| formula | space group | case | theory | volume [Å³ per atom] | expt. |
|---|---|---|---|---|---|
| ordered Cd₀.₂₅Mg₀.₇₅O | No. 156 | - | PBE | 13.3 | - |
| tetrataenite (FeNi) | - | -1% uniaxial strain parallel to [110] | r²SCAN | 11.1 | unstrained FeNi (P4/mmm): volume 11.49 Å³/atom (diffraction) |
| LuFe₂Al₁₀ | No. 63 | - | PBE | 15.5 | - |
| ordered InAs₀.₅Sb₀.₅ | No. 115 | - | vdW-DF | 28.8 | - |
| GeBi2Sb2Te7 | P3m1 | -1.6% biaxial strain in the (0001) plane | rev-vdW-DF2 | 32.0 | - |
| CdSnCl₄ | No. 12 | - | rev-vdW-DF2 | 27.1 | - |
| ordered Si₀.₅Ge₀.₅ | No. 8 | - | MACE-MPA-0 (machine-learned potential) | 21.7 | - |
| AuInSn₃ | No. 9 | -0.5% uniaxial strain parallel to [001] | PBE | 26.1 | - |
| RuCoSi₂ | No. 123 | at 6 GPa | MACE-MPA-0 (machine-learned potential) | 11.4 | - |
| rock-salt InN | Fm-3m | - | revPBE | 13.2 | InN (P63mc): volume 15.39 Å³/atom (diffraction) |
| zinc-blende ZnS | F-43m | -1% uniaxial strain along [110] | PET-MAD-S 1.6 (machine-learned potential) | 19.5 | unstrained ZnS (F-43m): volume 19.09 Å³/atom (diffraction) |
| ordered Ga₀.₅Al₀.₅P | No. 156 | - | r²SCAN | 20.4 | - |
| bcc Fe | Im-3m | - | PBEsol | 10.8 | volume 11.64 Å³/atom (10 K, diffraction) |
| SiC₃ | No. 160 | - | MEAM (force field) | 7.2 | - |
| SnSi₅C₄Ge₂ | No. 156 | biaxial ε∥ = +1%, (101̄0) plane | r²SCAN | 14.6 | - |
| α-LiAlO2 | R-3m | +1.6% uniaxial strain along [1-100] | PBE | 8.4 | unstrained LiAlO2 (P41212): volume 10.43 Å³/atom (345 K, diffraction) |
| Pb2SnTiO6 | P4/mmm | - | SevenNet-0 (machine-learned potential) | 13.3 | - |
| NbMo₂ | No. 164 | biaxial ε∥ = +3.6%, (0001) plane | PET-OMAD-S (machine-learned potential) | 16.5 | - |
| BaTiTe2H2 | Pmm2 | +1.5% biaxial strain in the (100) plane | SevenNet-0 (machine-learned potential) | 20.9 | - |
| ordered WSe₁.₅Te₀.₅ | No. 156 | biaxial ε∥ = -1%, (0001) plane | PET-OMat-S+D3(BJ) (machine-learned potential) | 20.7 | - |
| wurtzite aluminium arsenide | - | -1.2% uniaxial strain parallel to [112̄0] | GFN1-xTB (tight binding) | 21.6 | unstrained AlAs (F-43m): volume 22.67 Å³/atom (diffraction) |
| TaNbO₅ | No. 25 | - | CHGNet 0.3.0+D3(BJ) (machine-learned potential) | 14.2 | - |
| ScMo2Cr | P2/m | - | PBEsol | 15.2 | - |
| Ba₂NiTeO₆ | No. 166 | - | PBE+U | 14.4 | volume 13.87 Å³/atom (diffraction) |
| ordered Hf₀.₅Zr₀.₅O₂ | No. 88 | -0.5% uniaxial strain parallel to [001] | PBE | 11.3 | - |
| Sr2ZrTiO6 | I4/m | -2.25% uniaxial strain along [110] | PET-MAD-S 1.6+D3(BJ) (machine-learned potential) | 12.6 | - |
| RbCuVN₂ | No. 115 | - | MACE-MPA-0 (machine-learned potential) | 16.8 | - |
| anatase titanium(IV) oxide | No. 141 | biaxial ε∥ = -1.6%, (100) plane | PBE | 11.5 | unstrained TiO2 (I41/amd): volume 11.35 Å³/atom (298 K, diffraction) |
| Hf₂ZrTaO₈ | No. 38 | -1.5% uniaxial strain parallel to [010] | PBEsol | 10.8 | - |
| RbCd₂AsSe | No. 119 | - | MACE-MPA-0 (machine-learned potential) | 35.4 | - |
| BiNbSe₄ | No. 65 | - | MACE-MPA-0 (machine-learned potential) | 28.7 | - |
| Rb₂K₄Cr₂O₇ | No. 14 | - | PBE+U | 19.8 | - |